Calculated properties

Compound	Space group	System	Functional	Remark	Highest optical phonon frequency at Γ [cm^-1]	measured
S3Zr	P2_1/m, no. 11	uniaxially strained by +2% along [100], zero transverse strain	GFN1-xTB (tight binding)	doubtful: it relaxed to a cell whose proportions differ from the given one's by over 8%; without LO-TO splitting	495	unstrained S3Zr (P21/m): highest zone-centre phonon = 530 cm⁻¹ (Raman)
alpha-BiO5PbV	-	-1.5% axial strain in the [001] direction	DFT (PBEsol)	without LO-TO splitting	849	-
Na2Sb2Th	P-3m1, no. 164	-	PBEsol+D4+SOC	without LO-TO splitting	182	-
MgN4NiTh2	Pmm2, no. 25	-	DFT (PBEsol)	without LO-TO splitting	611	-
Ga2AsSb	P3m1	+2.4% uniaxial strain along [11-20]	DFT (r2SCAN)	without LO-TO splitting	254	-
AgBC4N4	P-43m	-1% uniaxial strain along [001]	DFT (r2SCAN)	without LO-TO splitting	2321	-
As3La6SbSe2	C2, no. 5	-	PET-OMAD-S (machine-learned potential)	without LO-TO splitting	167	-
HfN2Zr3	Amm2, no. 38	-	SevenNet-l3i5 (machine-learned potential)	without LO-TO splitting	476	-